We ran PBEsol on CuTi₃ in Pm3̄n, No. 223 and found that its volume is 15 Å³/atom. As measured, CuTi3 (P4/mmm) has a volume of 15.53 Å³/atom (diffraction).